Computed values

formula & symmetry & theory & remark & calculated band gap [eV] & experiment \\
\hline
spinel Y2CdS4 & Fd-3m & TASK & - & 2.3 & - \\
hexagonal antiperovskite Ba3SbN & - & DFT-HSE06 & - & 1.4 & - \\
Y2Cu2Se & R-3m & DFT-HSE06 & - & 0.0 & - \\
Bi2GeO5 & Cmc21 & DFT-HSE06 & - & 3.8 & Bi2GeO5 (orthorhombic, Cmc21): optical gap 3.35 eV (powder, nanostructure, from absorption edge near 370 nm, nanosheet microflowers, UV-vis diffuse reflectance) \\
GaSiO3 & I41/a & r2SCAN0 & - & 5.3 & - \\
Ca3(BO3)P & P63/mmc & DFT-HSE06 & - & 3.4 & - \\
GeSCl2 & Pnna & DFT-HSE06 & - & 4.4 & - \\
SrY2O4 & Pnma & DD-RSH-CAM with spin-orbit coupling & - & 6.7 & band gap 6.1 eV (vacuum-ultraviolet reflectance) \\
SiAsSe & P-1 & TASK & - & 1.9 & - \\
rubidium ditungstate & P21/c & DFT-HSE06 & - & 3.9 & - \\
Ca3Sb2 & Ia-3 & DFT-HSE06 & - & 2.2 & - \\
Cu2GaBSe4 & I-4 & DFT-r2SCAN & - & 1.3 & - \\
Sr3Mg2Sb4 & C2/m & r2SCAN+rVV10 & - & 0.0 & - \\
LiScO2 & I41/amd & GW (G0W0 from r2SCAN) & - & 6.8 & - \\
calcium tungsten oxide & I41/a & DD-RSH-CAM with spin-orbit coupling & - & 7.2 & - \\
CoSb2-type iridium dinitride & - & DFT-HSE06 & - & 1.1 & - \\
lanthanum dititanate & Cmc21 & DFT-HSE06 & - & 4.4 & La2Ti2O7 (monoclinic perovskite, P21): band gap 3.8 eV \\
SrCaPb & Pnma & DFT-r2SCAN & - & 0.6 & - \\
ScInS3 & I41/amd & DD-r2SCANH with spin-orbit coupling & - & 2.8 & - \\
Li2MgGeTe4 & I-4 & DFT-HSE06 & - & 1.9 & - \\
HoScO3 & Pnma & DFT-HSE06 & 4f levels left out & 6.4 & HoScO3 (Pnma): band gap 5.95 eV (film, ellipsometry) \\
BaAu2O4 & I41/a & DFT-HSE06 & - & 3.2 & - \\
Sr2ZnAsN & P21/m & DFT-HSE06 & - & 1.5 & - \\
CuHg2AlS4 & I-42m & DFT-r2SCAN & - & 0.6 & - \\